DFT results

When NaPrF4 (space group P3) (temperature: 300) is calculated with self-consistent phonons (a learned potential corrected by r2SCAN+rVV10, on DFT's structure as the potential relaxed it when warm), the lowest static phonon frequency in the supercell at 300 K (SCPH, r2SCAN-corrected potential) is 48 cm^-1, the static frequency of the softest cell-doubling mode at 300 K (SCPH, r2SCAN-corrected potential) is 48 cm^-1, the static frequency of the lowest Γ-point optical phonon at 300 K from SCPH with an r2SCAN-corrected potential is 66 cm^-1, the static frequency of the softest zone-centre optic mode, when that mode is polar, from SCPH at 300 K using an r²SCAN-corrected interatomic potential is 66 cm^-1, the σ^A (300 K, SCPH, r²SCAN+rVV10-corrected ML potential) is 0.26 and the volume at 300 K from SCPH with an r2SCAN-corrected machine-learned potential is 13.50 A^3/atom.
We ran self-consistent phonons (a learned potential corrected by r2SCAN, on DFT's structure as the potential relaxed it when warm) on ordered PbBr0.5Cl1.5 (space group R3m) (temperature: 300) and found that its lowest static phonon frequency in the supercell at 300 K (SCPH, r2SCAN-corrected potential) is -12 cm^-1, its static frequency of the softest cell-doubling mode at 300 K (SCPH, r2SCAN-corrected potential) is -12 cm^-1, its static frequency of the lowest Γ-point optical phonon at 300 K from SCPH with an r2SCAN-corrected potential is 25 cm^-1, its static frequency of the softest zone-centre optic mode, when that mode is polar, from SCPH at 300 K using an r²SCAN-corrected interatomic potential is 25 cm^-1 and its anharmonicity measure σ^A at 300 K (SCPH, structure relaxed with an r2SCAN-corrected MLIP) is 0.5.
We ran self-consistent phonons (a learned potential corrected by r2SCAN, on DFT's structure as the potential relaxed it when warm) on BaZnPF (space group P4/nmm) (temperature: 300) and found that its lowest static phonon frequency in the supercell at 300 K (SCPH, r2SCAN-corrected potential) is 43 cm^-1, its static frequency of the softest cell-doubling mode at 300 K (SCPH, r2SCAN-corrected potential) is 43 cm^-1, its static frequency of the lowest Γ-point optical phonon at 300 K from SCPH with an r2SCAN-corrected potential is 70 cm^-1, its static frequency of the softest zone-centre optic mode, when that mode is polar, from SCPH at 300 K using an r²SCAN-corrected interatomic potential is 70 cm^-1, its vibrational anharmonicity σ at 300 K calculated by SCPH with an r2SCAN-corrected machine-learning force field is 0.26 and its volume at 300 K from SCPH with an r2SCAN-corrected machine-learned potential is 20.66 A^3/atom. In experiments on it, the volume is 20.42 Å³/atom (293 K, diffraction).
When MgGeAs2 (space group I-42d) (temperature: 300) is calculated with self-consistent phonons (a learned potential corrected by r2SCAN, on DFT's structure as the potential relaxed it when warm), the lowest static phonon frequency in the supercell at 300 K (SCPH, r2SCAN-corrected potential) is 41 cm^-1, the static frequency of the softest cell-doubling mode at 300 K (SCPH, r2SCAN-corrected potential) is 51 cm^-1, the static frequency of the lowest Γ-point optical phonon at 300 K from SCPH with an r2SCAN-corrected potential is 74 cm^-1, the static frequency of the softest zone-centre optic mode, when that mode is polar, from SCPH at 300 K using an r²SCAN-corrected interatomic potential is 74 cm^-1, the vibrational anharmonicity σ at 300 K calculated by SCPH with an r2SCAN-corrected machine-learning force field is 0.20 and the volume at 300 K from SCPH with an r2SCAN-corrected machine-learned potential is 24.84 A^3/atom.
We ran self-consistent phonons (a learned potential corrected by r2SCAN, on DFT's structure as the potential relaxed it when warm) on MgAl2SnAs4 (space group I-4) (temperature: 300) and found that its lowest static phonon frequency in the supercell at 300 K (SCPH, r2SCAN-corrected potential) is 42 cm^-1, its static frequency of the softest cell-doubling mode at 300 K (SCPH, r2SCAN-corrected potential) is 56 cm^-1, its static frequency of the lowest Γ-point optical phonon at 300 K from SCPH with an r2SCAN-corrected potential is 80 cm^-1, its static frequency of the softest zone-centre optic mode, when that mode is polar, from SCPH at 300 K using an r²SCAN-corrected interatomic potential is 80 cm^-1, its vibrational anharmonicity σ at 300 K calculated by SCPH with an r2SCAN-corrected machine-learning force field is 0.19 and its volume at 300 K from SCPH with an r2SCAN-corrected machine-learned potential is 25.20 A^3/atom.
We ran self-consistent phonons (a learned potential corrected by r2SCAN, on DFT's structure as the potential relaxed it when warm) on ordoñezite (zinc antimonate) (temperature: 300) and found that its lowest static phonon frequency in the supercell at 300 K (SCPH, r2SCAN-corrected potential) is 62 cm^-1, its static frequency of the softest cell-doubling mode at 300 K (SCPH, r2SCAN-corrected potential) is 62 cm^-1, its static frequency of the lowest Γ-point optical phonon at 300 K from SCPH with an r2SCAN-corrected potential is 105 cm^-1, its vibrational anharmonicity σ at 300 K calculated by SCPH with an r2SCAN-corrected machine-learning force field is 0.19, its volume at 300 K from SCPH with an r2SCAN-corrected machine-learned potential is 11.41 A^3/atom and its F_vib(300 K, SCPH, r2SCAN-corrected MLIP) is 49.1 meV/atom. Measurements on ZnSb2O6 (P42/mnm) find a volume of 11.19 Å³/atom (diffraction).
We ran self-consistent phonons (a learned potential corrected by r2SCAN+rVV10, on DFT's structure as the potential relaxed it when warm) on PrO(NO3) (space group Pcca) (temperature: 300) and found that its lowest static phonon frequency in the supercell at 300 K (SCPH, r2SCAN-corrected potential) is 36 cm^-1, its static frequency of the softest cell-doubling mode at 300 K (SCPH, r2SCAN-corrected potential) is 36 cm^-1, its static frequency of the lowest Γ-point optical phonon at 300 K from SCPH with an r2SCAN-corrected potential is 64 cm^-1, its static frequency of the softest zone-centre optic mode, when that mode is polar, from SCPH at 300 K using an r²SCAN-corrected interatomic potential is 64 cm^-1, its σ^A (300 K, SCPH, r²SCAN+rVV10-corrected ML potential) is 0.30 and its volume at 300 K from SCPH with an r2SCAN-corrected machine-learned potential is 12.62 A^3/atom.
We ran self-consistent phonons (a learned potential corrected by r2SCAN+rVV10, on DFT's structure as the potential relaxed it when warm) on K2TlAsS3 (space group Cm) (temperature: 300) and found that its lowest static phonon frequency in the supercell at 300 K (SCPH, r2SCAN-corrected potential) is 22 cm^-1, its static frequency of the softest cell-doubling mode at 300 K (SCPH, r2SCAN-corrected potential) is 23 cm^-1, its static frequency of the lowest Γ-point optical phonon at 300 K from SCPH with an r2SCAN-corrected potential is 52 cm^-1, its static frequency of the softest zone-centre optic mode, when that mode is polar, from SCPH at 300 K using an r²SCAN-corrected interatomic potential is 52 cm^-1, its vibrational anharmonicity σ at 300 K calculated by SCPH with an r2SCAN-corrected machine-learning force field is 0.26 and its volume at 300 K from SCPH with an r2SCAN-corrected machine-learned potential is 27.87 A^3/atom.
We ran self-consistent phonons (a learned potential corrected by r2SCAN, on DFT's structure as the potential relaxed it when warm) on PbHgF4 (space group R-3m) (temperature: 300) and found that its lowest static phonon frequency in the supercell at 300 K (SCPH, r2SCAN-corrected potential) is 22 cm^-1, its static frequency of the softest cell-doubling mode at 300 K (SCPH, r2SCAN-corrected potential) is 34 cm^-1, its static frequency of the lowest Γ-point optical phonon at 300 K from SCPH with an r2SCAN-corrected potential is 49 cm^-1, its static frequency of the softest zone-centre optic mode, when that mode is polar, from SCPH at 300 K using an r²SCAN-corrected interatomic potential is 49 cm^-1, its anharmonicity measure σ^A at 300 K (SCPH, structure relaxed with an r2SCAN-corrected MLIP) is 0.45 and its volume at 300 K from SCPH with an r2SCAN-corrected machine-learned potential is 16.03 A^3/atom.
We ran self-consistent phonons (a learned potential corrected by r2SCAN, on DFT's structure as the potential relaxed it when warm) on Ge5Si (space group Imm2) (temperature: 300) and found that its lowest static phonon frequency in the supercell at 300 K (SCPH, r2SCAN-corrected potential) is 36 cm^-1, its static frequency of the softest cell-doubling mode at 300 K (SCPH, r2SCAN-corrected potential) is 64 cm^-1, its static frequency of the lowest Γ-point optical phonon at 300 K from SCPH with an r2SCAN-corrected potential is 85 cm^-1, its vibrational anharmonicity σ at 300 K calculated by SCPH with an r2SCAN-corrected machine-learning force field is 0.15, its volume at 300 K from SCPH with an r2SCAN-corrected machine-learned potential is 22.45 A^3/atom and its F_vib(300 K, SCPH, r2SCAN-corrected MLIP) is -5.2 meV/atom.
When Be4WO7 (space group F-43m) (temperature: 300) is calculated with self-consistent phonons (a learned potential corrected by r2SCAN, on DFT's structure as the potential relaxed it when warm), the lowest static phonon frequency in the supercell at 300 K (SCPH, r2SCAN-corrected potential) is 102 cm^-1, the static frequency of the softest cell-doubling mode at 300 K (SCPH, r2SCAN-corrected potential) is 102 cm^-1, the static frequency of the lowest Γ-point optical phonon at 300 K from SCPH with an r2SCAN-corrected potential is 199 cm^-1, the vibrational anharmonicity σ at 300 K calculated by SCPH with an r2SCAN-corrected machine-learning force field is 0.24, the volume at 300 K from SCPH with an r2SCAN-corrected machine-learned potential is 9.20 A^3/atom and the F_vib(300 K, SCPH, r2SCAN-corrected MLIP) is 88.5 meV/atom.
When BaAgH3 (space group Pm-3m) (temperature: 300) is calculated with self-consistent phonons (a learned potential corrected by r2SCAN, on DFT's structure as the potential relaxed it when warm), the lowest static phonon frequency in the supercell at 300 K (SCPH, r2SCAN-corrected potential) is -35 cm^-1, the static frequency of the softest cell-doubling mode at 300 K (SCPH, r2SCAN-corrected potential) is -35 cm^-1, the static frequency of the lowest Γ-point optical phonon at 300 K from SCPH with an r2SCAN-corrected potential is 75 cm^-1 and the vibrational anharmonicity σ at 300 K calculated by SCPH with an r2SCAN-corrected machine-learning force field is 0.53.
We ran self-consistent phonons (a learned potential corrected by r2SCAN+rVV10, on DFT's structure as the potential relaxed it when warm) on Hf3PdPt2Sn3 (space group P3m1) (temperature: 300) and found that its lowest static phonon frequency in the supercell at 300 K (SCPH, r2SCAN-corrected potential) is 32 cm^-1, its static frequency of the softest cell-doubling mode at 300 K (SCPH, r2SCAN-corrected potential) is 32 cm^-1, its static frequency of the lowest Γ-point optical phonon at 300 K from SCPH with an r2SCAN-corrected potential is 63 cm^-1, its static frequency of the softest zone-centre optic mode, when that mode is polar, from SCPH at 300 K using an r²SCAN-corrected interatomic potential is 63 cm^-1, its σ^A (300 K, SCPH, r²SCAN+rVV10-corrected ML potential) is 0.14 and its volume at 300 K from SCPH with an r2SCAN-corrected machine-learned potential is 21.14 A^3/atom.
We ran self-consistent phonons (a learned potential corrected by r2SCAN, on DFT's structure as the potential relaxed it when warm) on SrScSiH (space group P-6m2) (temperature: 300) and found that its lowest static phonon frequency in the supercell at 300 K (SCPH, r2SCAN-corrected potential) is 51 cm^-1, its static frequency of the softest cell-doubling mode at 300 K (SCPH, r2SCAN-corrected potential) is 65 cm^-1, its static frequency of the lowest Γ-point optical phonon at 300 K from SCPH with an r2SCAN-corrected potential is 133 cm^-1, its static frequency of the softest zone-centre optic mode, when that mode is polar, from SCPH at 300 K using an r²SCAN-corrected interatomic potential is 133 cm^-1, its vibrational anharmonicity σ at 300 K calculated by SCPH with an r2SCAN-corrected machine-learning force field is 0.28 and its volume at 300 K from SCPH with an r2SCAN-corrected machine-learned potential is 21.26 A^3/atom.
When Ca3SiO (space group R-3m) (temperature: 300) is calculated with self-consistent phonons (a learned potential corrected by r2SCAN, on DFT's structure as the potential relaxed it when warm), the lowest static phonon frequency in the supercell at 300 K (SCPH, r2SCAN-corrected potential) is -11 cm^-1, the static frequency of the softest cell-doubling mode at 300 K (SCPH, r2SCAN-corrected potential) is -11 cm^-1, the static frequency of the lowest Γ-point optical phonon at 300 K from SCPH with an r2SCAN-corrected potential is 43 cm^-1, the static frequency of the softest zone-centre optic mode, when that mode is polar, from SCPH at 300 K using an r²SCAN-corrected interatomic potential is 43 cm^-1, the vibrational anharmonicity σ at 300 K calculated by SCPH with an r2SCAN-corrected machine-learning force field is 0.24 and the volume at 300 K from SCPH with an r2SCAN-corrected machine-learned potential is 21.30 A^3/atom. In the lab, Ca3SiO (Pnma) shows a volume of 20.98 Å³/atom (diffraction).
When double perovskite barium magnesium tungstate (temperature: 300) is calculated with self-consistent phonons (a learned potential corrected by r2SCAN, on DFT's structure as the potential relaxed it when warm), the lowest static phonon frequency in the supercell at 300 K (SCPH, r2SCAN-corrected potential) is 65 cm^-1, the static frequency of the softest cell-doubling mode at 300 K (SCPH, r2SCAN-corrected potential) is 78 cm^-1, the static frequency of the lowest Γ-point optical phonon at 300 K from SCPH with an r2SCAN-corrected potential is 123 cm^-1, the vibrational anharmonicity σ at 300 K calculated by SCPH with an r2SCAN-corrected machine-learning force field is 0.21, the volume at 300 K from SCPH with an r2SCAN-corrected machine-learned potential is 13.48 A^3/atom and the F_vib(300 K, SCPH, r2SCAN-corrected MLIP) is 28.2 meV/atom. Experiment gives it a volume of 13.32 Å³/atom (diffraction).